Computed values

InAuCuBi [P3m1], (11-20) surface, 6.5 Å film by r2SCAN+SOC → density of states within about 0.2 eV of the Fermi level 0.473 states/eV per atom
breathing pyrochlore CuInCr4S8, As substitutional on S (next to 3 Cr and 1 In), 1 in 16 by r2SCAN → net spin moment of the cell 23 μB, largest spin moment on one atom 2.922 μB
orthorhombic HfZrCoNi [Amm2, orthorhombic] by PBEsol → bulk modulus 161 GPa
orthorhombic Sr2La2O5 [Cmce, orthorhombic] by PBEsol → volume 15.5 Å³/atom
rhombohedral Ag3AsO4 [R3c, rhombohedral] by MACE-MPA-0 (machine-learned potential) → energy of formation -0.76 eV/atom; vs measured: Ag3AsO4 (P-43n): formation enthalpy = -634.3 kJ/mol (298 K)
monoclinic Ga6Te5Se [Cm, monoclinic] by r2SCAN+D3(BJ) → energy of formation -0.46 eV/atom
La3P2S [P-3m1], (11-20) surface, 8.4 Å film by HSE06 → work function 2.66 eV
MgCo3Al2, (110) slab, about 8 Å thick, with Tl for the outermost Al by PBEsol+DMFT → largest lasting moment of a d shell in the paramagnet 0.689 μB, largest instantaneous moment of a d shell 1.531 μB, mass enhancement of the quasiparticles 1.931
cubic Bi2Pd [Pa-3, cubic], Sn substitutional on Bi, 1 in 16 by PBEsol → density of states within about 0.4 eV of the Fermi level 0.487 states/eV per atom
Mn4Fe4Co [I4/mmm] by MEAM (force field) → volume 11.8 Å³/atom
tetragonal Hf4VC5 [I4/mmm, tetragonal], neutral Hf vacancy (site 2 of 2), 50-atom cell by r2SCAN → density of states within about 0.4 eV of the Fermi level 0.292 states/eV per atom
monoclinic BaAs2 [Pc, monoclinic], Sb substitutional on As (site 4 of 6), 1 in 24 by SevenNet-l3i5 (machine-learned potential) → substitution energy 0.11 eV
ScSbSe2Te [Cm], sheet, 1 layer by HSE06+D3 (remark: doubtful) → electron affinity 3.58 eV
orthorhombic Ta4W3Ir [Pmmm, orthorhombic], Ti substitutional on Ta (next to 2 Ir and 6 W), 1 in 16 by PET-OMat-S (machine-learned potential) → substitution energy -0.11 eV
HfZr2TiN4 [P4mm], (110) surface, 9.0 Å film by r2SCAN → density of states within about 0.2 eV of the Fermi level 0.407 states/eV per atom
Np4SO3 [Pm-3m] by PBEsol+U → largest spin moment on one atom 3.403 μB
MoCo5PtAl [Amm2] by HISS → density of states within about 0.4 eV of the Fermi level 0.317 states/eV per atom, spin polarisation near the Fermi level -16.79 %, largest spin moment on one atom 1.926 μB
orthorhombic Ag2HgSnSe4 [Pmn21, orthorhombic] by r2SCAN → lattice constant a 8.459 Å, lattice constant b 7.506 Å, lattice constant c 7.105 Å; vs measured: a = 8.461, b = 7.34, c = 6.99 Å (diffraction, on the paper's own axes)
Zr2Rh2Au [P4/mbm] by PBEsol → energy of formation -0.71 eV/atom
tetragonal CsKNa2Te2 [P4mm, tetragonal], neutral Na vacancy, 24-atom cell by r2SCAN → mean outward shift of the defect site's first shell of neighbours 0.107 Å, largest shift of a host atom 0.165 Å
trigonal Ti4CP2N [P-3m1, trigonal], S substitutional on P, 1 in 8 by PBEsol → substitution energy -1.08 eV
trigonal In6N5As [P3m1, trigonal], neutral In vacancy (site 6 of 6), 36-atom cell by TPSS (remark: doubtful: the moment doesn't fit the electron count, so bands are partly filled on this k-mesh) → net spin moment of the cell 1.399 μB, largest spin moment on one atom 0.350 μB
beta-PtAl, (110) surface, 6.5 Å film by r2SCAN → density of states within about 0.2 eV of the Fermi level 0.398 states/eV per atom
trigonal NiRe2O8 [P-3m1, trigonal], two-dimensional crystal, 2 layers by LAK → electron affinity 4.99 eV
orthorhombic perovskite BaPbO3, P substitutional on O (5-fold site), 1 in 18 by HSE06 → theoretical widest gap near the Fermi level 0.532 eV, theoretical gap between filled and empty levels 0.532 eV, net spin moment of the cell 1 μB, largest spin moment on one atom 0.568 μB
In2AlP3 [Pm] by r2SCAN → lattice constant a 7.053 Å, lattice constant b 4.069 Å, lattice constant c 9.977 Å
tetragonal La2ZrRh4Sb3 [P-4m2, tetragonal], neutral Zr antisite on the Rh site (site 3 of 3), 30-atom cell by r2SCAN+SOC → density of states within about 0.4 eV of the Fermi level 0.734 states/eV per atom
AgCuIn2S4 [I-42m], (100) surface, 8.5 Å film by r2SCAN → theoretical band gap 0.73 eV
rhombohedral Mo2GaC [R3m, rhombohedral], (11-20) surface, 7.5 Å film by r2SCAN → surface energy 2.30 J/m2
monoclinic Sn8Ge3Si5 [Pm, monoclinic], As substitutional on Si (site 3 of 5), 1 in 10 by MS1 → density of states within about 0.4 eV of the Fermi level 0.135 states/eV per atom
monoclinic Pb7S3SeTe3 [Cm, monoclinic], neutral Pb antisite on the S site (site 3 of 3), 42-atom cell by r2SCAN+rVV10 → net spin moment of the cell 2 μB, largest spin moment on one atom 0.489 μB
BeCdSe2 [Pmn21] by HSE06 → energy of formation -0.79 eV/atom